Calculated properties

LDA run on Ti2PtLiIn2 (space group P-6m2) finished: DOS within ~0.2 eV of EF = 0.822 states/eV per atom
r2SCAN run on InGa2Al3As4Sb2 (space group Cm), +1.5% uniaxial strain along [100] finished: lowest optical phonon frequency at Γ (imaginary shown as negative) = 46.42 cm-1
PBEsol run on NbRhCu4 (space group F-43m), at 6 GPa finished: volume per atom = 12.2 Å^3/atom
revTPSS run on Sr2CuO2Cl (space group R-3m), on the lattice of Sr2CuO2Br finished: computed band gap Eg = 2.37 eV
PET-OMat-S (machine-learned potential) run on AlBP2 (space group P-4m2), on the lattice of AlBAs2 finished: lowest optical phonon frequency at Γ (imaginary shown as negative) = 128.9 cm-1
HSE06 run on Ca2Pd3Ag (space group R-3m) finished: enthalpy of formation = -0.68 eV/atom
HSE06 run on LiNbO3-type ZnTiO3 (space group R3c) (remark: doubtful: it includes the strain energy of another functional's geometry) finished: enthalpy of formation = -2.51 eV/atom; vs experiment: ZnTiO3 (R-3): formation enthalpy = -309.1 kcal/mol (298 K)
WC run on TlGaPAs (space group R3m) (remark: doubtful: it includes the strain energy of another functional's geometry) finished: enthalpy of formation = -0.03 eV/atom
r2SCAN+rVV10 run on SnTe (space group Cmcm) finished: DOS within ~0.2 eV of EF = 0.145 states/eV per atom
HSE06 run on Nb6PtGa (space group Pm-3) finished: computed band gap Eg = 0.00 eV
r2SCAN run on PbTe (space group P63/mmc) finished: volume per atom = 35.4 Å^3/atom; vs experiment: PbTe (Fm-3m): volume = 33.73 Å³/atom (diffraction)
LDA run on TiCuAl (space group Imma) (remark: doubtful: it includes the strain energy of another functional's geometry) finished: enthalpy of formation = -0.30 eV/atom
r2SCAN run on Li2AlIrO4 (space group P2/m) finished: enthalpy of formation = -2.06 eV/atom
HSE06 run on HfMo2N2 (space group Immm) finished: DOS within ~0.2 eV of EF = 0.329 states/eV per atom
LDA run on CSi3 (space group P3m1) finished: DOS within ~0.4 eV of EF = 0.181 states/eV per atom
OFR2 run on ScTaO4 (space group I-4m2) finished: computed minimum direct energy gap = 3.041 eV
r2SCAN run on CsNaMgO2 (space group C2/c) finished: static dielectric constant = 10.3
PET-OMAD-S (machine-learned potential) run on NaLiSe (space group P4/nmm) finished: c44 = 21.12 GPa, Poisson's ratio from the Hill-averaged bulk and shear moduli = 0.230, polycrystalline longitudinal sound velocity = 4.392 km s⁻¹, polycrystalline shear wave velocity = 2.600 km s⁻¹, elastic Debye temperature θD = 317.3 K
PET-OMat-S (machine-learned potential) run on Hf2FeRh (space group P4/mmm) finished: enthalpy of formation = -0.60 eV/atom
MS1 run on Ba4GeS5 (space group I4) (remark: doubtful: the cell isn't fully relaxed) finished: volume per atom = 31.5 Å^3/atom
AM05+U run on Fr2Mn2BrCl5 (space group Amm2), +0.8% uniaxial strain along [100] (remark: not the ground state) finished: net magnetic moment μ = 1.00 Bohr magnetons per atom
LAK run on AgCuSb (space group F-43m) finished: volume per atom = 21.1 Å^3/atom
OFR2 run on Cu2Co2PtNi (space group P4/mmm) finished: DOS within ~0.2 eV of EF = 0.877 states/eV per atom, spin polarization near EF = -59.63 %, largest atomic spin magnetic moment = 1.801 Bohr magnetons
SevenNet-l3i5 (machine-learned potential) run on MgZn7S4O4 (space group Cm) finished: enthalpy of formation = -1.16 eV/atom